DFT results

Task: estimate the DFT-PBE result for a two-dimensional structure of ScSbSeTe2.
Answer: E_vac − E_VBM 5.29 eV

Task: estimate the DFT-PBEsol result for Mg3PdCu8 in P-4m2 (+6.75% shear strain between [100] and [001]).
Answer: average DOS within approximately ±0.4 eV of the Fermi level 0.356 states/eV per atom and shear stress σ_s 3.794 GPa

Q: What does DFT (LDA) give for Cd5SeTe4 in Imm2?
A: The theoretical band-gap energy is 0.55 eV.
Measurements on Cd5SeTe4 (alloy, F-43m) find a band gap of 1.43 eV (photoluminescence).

Q: What does DFT-PBEsol give for Sr2CaMoO6 in Fm-3m, cubic?
A: The volume is 13.8 Å³/atom.
Measurements on Sr2CaMoO6 (P21/c) find a volume of 13.79 Å³/atom (diffraction).

Task: estimate the GFN1-xTB (tight binding) result for ZrSi5N8 in I-4, tetragonal (+0.8% uniaxial strain along [100]).
Answer: energy difference ΔE with respect to the unstrained lattice 0.218 meV atom⁻¹ and uniaxial stress σ (positive in tension) 0.791 GPa

Q: What does PBE+D3 give for Mg6Zn2CN in P4/mmm, tetragonal (-1.6% biaxial strain in the (100) plane)?
A: The average DOS within approximately ±0.2 eV of the Fermi level is 0.328 states/eV per atom.

Task: estimate the LAK result for YSc2AlN4 in Pm, monoclinic (on the lattice of YGa2AlN4).
Answer: hole eff. mass (directional harmonic avg.) 1.597 m_0

Task: estimate the PBE+D3(BJ) result for ordered Sn1.5Ge0.5C in Imm2, orthorhombic.
Answer: average DOS within approximately ±0.2 eV of the Fermi level 0.097 states/eV per atom

Q: What does PET-OMAD-S (machine-learned potential) give for B2 MgAg (at 8 GPa)?
A: The volume is 16.1 Å³/atom.
In experiments on MgAg (Pm-3m) at ambient pressure, the volume is 18.16 Å³/atom (diffraction).

Q: What does PET-OMat-S+D3(BJ) (machine-learned potential) give for In6Se5S in Cm, monoclinic?
A: The E_form is -0.51 eV per atom.

Q: What does GW (G0W0@PBE) give for KMgSb in P4/nmm, tetragonal (-4.5% biaxial strain in the (110) plane)?
A: The theoretical band-gap energy is 2.04 eV.

Task: estimate the rev-vdW-DF2 result for Bi2RuFeO6 in Pmm2, orthorhombic (+1% biaxial strain in the (100) plane) (remark: doubtful).
Answer: distance from O to its farthest first-shell neighbor 2.265 angstrom and out-of-plane strain ε_⊥ for the (100) orientation -0.914 %

Q: What does PBE+D3(BJ)+SOC give for AgIn2 in R3m (at 2 GPa)?
A: The average DOS within approximately ±0.2 eV of the Fermi level is 0.387 states/eV per atom.

Q: What does HSEsol give for a two-dimensional structure of platinum disulphide (PtS2)?
A: The theoretical band-gap energy is 2.61 eV.

Q: What does DFT (LDA) give for SiGa in F-43m (remark: doubtful)?
A: The volume is 21.1 Å³/atom.

Q: What does HSE06@PBE give for low quartz (silicon(IV) oxide) (+2.4% biaxial strain in the (0001) plane, other dimensions held)?
A: The theoretical direct band gap is 7.850 eV.
Measurements on unstrained SiO2 (P42/mnm) find an optical gap of 8.75 eV (single crystal, 290 K, optical absorption threshold).

Q: What does DFT-PBEsol give for ZnB12C2 in R-3m?
A: The density is 3.160 g/cm³, the mean nearest-neighbour distance is 1.667 angstrom, the unit-cell edge length a is 5.603 angstrom, the lattice constant c is 12.70 angstrom and the Zn-site bond length averaged over the 2 nearest neighbours is 1.861 angstrom.

Q: What does MACE-MPA-0 (machine-learned potential) give for CuBiO2 in R-3m, rhombohedral?
A: The elastic constant C11 is 89.12 GPa, the elastic constant C12 is 202.8 GPa, the elastic constant C13 is 76.50 GPa, the elastic constant C33 is 76.63 GPa and the elastic constant C44 is -70.11 GPa.

Q: What does GLLB-SC give for α-trisilicon tetranitride?
A: The conduction-band effective mass is 0.42 m_0.
When Si3N4 (amorphous) is measured, the electron mass is 0.5 m_e (film, approximate value).

Q: What does HSE06@PBE give for Lu2CaS4 in Fd-3m, cubic?
A: The theoretical band-gap energy is 3.71 eV.

Task: estimate the DFT-PBEsol result for ordered Ge0.875Si0.125 in P3m1, trigonal (+3% biaxial strain in the (0001) plane) (remark: without LO-TO splitting).
Answer: highest-frequency Γ mode without LO–TO splitting 382 cm-1

Task: estimate the MACE-MPA-0 (machine-learned potential) result for ordered ZnSe0.2Te0.8 in R3m, rhombohedral.
Answer: volume 28.6 Å³/atom

Q: What does DFT-PBEsol give for ordered Mg0.2Zn0.8O in C2/m, monoclinic (+0.75% uniaxial strain along [001]) (remark: doubtful)?
A: The hole eff. mass (directional harmonic avg.) is 0.875 m_0.

Q: What does DFT-PBE give for 6H-carborundum (started as P63mc)?
A: The volume is 10.5 Å³/atom.
When it is measured, the volume is 10.36 Å³/atom (6-layer polytype, diffraction).